First-principles data

tetragonal Au4CaIn2 in I4/mmm, no. 139 (-2% (100) biaxial strain) was studied in M06-SX, where its calculated E_gap equals 0.00 eV.

orthorhombic Cu2HgSiTe4 in Pmn21, no. 31 was studied in SevenNet-l3i5 (machine-learned potential), where its minimum optical phonon frequency ω_min at the Γ point (imaginary modes negative) equals 27.25 cm⁻¹.

Within PBEsol+D3(BJ), rhombohedral Ba2BrSb in R-3m, no. 166 is found to have a minimum optical phonon frequency ω_min at the Γ point (imaginary modes negative) of 85.13 cm⁻¹.

Within LDA, Tl2O in R-3m (-0.75% uniaxial strain along [11-20]) is found to have a calculated min. direct gap of 0.370 eV.

Within r2SCAN+rVV10, rhombohedral Al2Co4CrNi in R-3m, no. 166 (remark: doubtful: it includes the strain energy of another functional's geometry) is found to have a formation energy per atom of -0.20 eV/atom.

ScNiAl2 in Cmcm (+1.2% uniaxial strain along [100]) was studied in N12, where its D(E) averaged from about 0.2 eV below to about 0.2 eV above EF equals 0.478 states/eV per atom.

tetragonal AsAu2Cu in P4/mmm, no. 123 was studied in PET-MAD-S 1.6 (machine-learned potential), where its minimum optical phonon frequency ω_min at the Γ point (imaginary modes negative) equals -49.09 cm⁻¹.

Ge3As2Sb in C2/m was studied in rev-vdW-DF2, where its calculated E_gap equals 0.00 eV.

Within r²SCAN, tetragonal Se4V5 in I4/m, no. 87 is found to have a mean atomic volume of 16.0 Å³/atom.

Co6Ta7 mu phase was studied in TASK, where its D(E) averaged from about 0.4 eV below to about 0.4 eV above EF equals 0.949 states/eV per atom.

orthorhombic AsNO in I212121, no. 24 was studied in r2SCAN-L, where its direction-averaged hole mass mh (harmonic mean) equals 2.235 m_e.

Within GGA-PBEsol, Ca2AgCuS2F2 in P-4m2 (remark: doubtful) is found to have a direction-averaged hole mass mh (harmonic mean) of 0.845 m_e.

Within PET-OMAD-S (machine-learned potential), monoclinic Br3Cd in C2, no. 5 is found to have a mean atomic volume of 36.1 Å³/atom.

tetragonal NbTaTe in P4mm, no. 99 was studied in HSE06+D3(BJ), where its calculated E_gap equals 0.00 eV.

Within PET-OMat-S (machine-learned potential), ZnMnGe in P4/nmm (remark: not the ground state) is found to have a formation energy per atom of -0.10 eV/atom.

Within MS-PBEl, Pb2CaB6O12 in R-3 (-2.25% biaxial strain in the (0001) plane, other dimensions held) is found to have a direction-averaged hole mass mh (harmonic mean) of 1.491 m_e.

tetragonal AsCu3Se4 in I-42m, no. 121 (+1.5% (110) biaxial strain) was studied in MACE-MPA-0 (machine-learned potential), where its mean atomic volume equals 22.6 Å³/atom.

Within SCAN0, monoclinic hafnium trisulfide in P21/m, no. 11 (under uniaxial strain of +1% in the [010] direction) is found to have a calculated min. direct gap of 2.963 eV. Experimentally, HfS3 (monoclinic ZrSe3-type, P21/m) has a smallest direct gap of 2.3 eV (nanostructure, UV-vis-NIR absorption).

tetragonal CsNa2Se4V in I-42m, no. 121 was studied in LDA, where its mean atomic volume equals 29.1 Å³/atom.

Within MACE-MPA-0 (machine-learned potential), tetragonal Cs2H5In in P4/mmm, no. 123 (under uniaxial strain of -1% in the [110] direction) is found to have a mean atomic volume of 22.2 Å³/atom.

Within r²SCAN, monoclinic Cd2Se3TeZn2 in C2, no. 5 (+1% (001) biaxial strain) is found to have an electron effective mass of 0.10 m_e.

trigonal Cd6SSeTe4 in P3m1, no. 156 was studied in SCAN, where its direction-averaged hole mass mh (harmonic mean) equals 0.222 m_e.

monoclinic C4H4I2HgN2 in C2/c, no. 15 (in the unit cell of C4H4Br2HgN2) was studied in rVV10, where its calculated min. direct gap equals 1.049 eV.

orthorhombic tin in Cmcm, no. 63 (-3% (001) biaxial strain) was studied in r2SCAN+D3(BJ), where its mean atomic volume equals 36.1 Å³/atom. In the lab, unstrained Sn (I41/amd) shows a volume of 27.05 Å³/atom (diffraction).

trigonal CdCl6CsLa in P312, no. 149 was studied in LDA (remark: doubtful: it includes the strain energy of another functional's geometry), where its formation energy per atom equals -2.01 eV/atom.

Within LDA, beta-oxygen is found to have an electron effective mass of 2.52 m_e.

Within GGA-PBEsol, tetragonal Al2CoIr2MnZr2 in P-4m2, no. 115 (remark: doubtful) is found to have a magnetic moment per atom of 0.00 μB per atom.

Within TASK, zinc-blende CdS in F-43m is found to have an electron effective mass of 0.21 m_e. Measurements on CdS (P63mc) find an electron mass of 0.21 m_e (average weighted mass).

Within HSE, rhombohedral Bi2Cu3KRb2 in R-3m, no. 166 (in the unit cell of Rb2KCu3Sb2) is found to have a calculated min. direct gap of 1.809 eV and a median optical transition energy E_med of 3.550 eV.

Within RPA@PBEsol, cubic Co3CuN in Pm-3m, no. 221 (remark: doubtful: it includes the strain energy of another functional's geometry) is found to have a formation energy per atom of 0.10 eV/atom.

Within GGA-PBEsol, chalcopyrite CuAlS2 in I-42d (+1% biaxial strain in the (001) plane) is found to have a calculated min. direct gap of 1.714 eV. As measured, unstrained CuAlS2 (chalcopyrite, I-42d) has a band gap of 3.5 eV.

trigonal F6NaRhSr in P312, no. 149 was studied in PET-MAD-S 1.6 (machine-learned potential), where its formation energy per atom equals -2.93 eV/atom.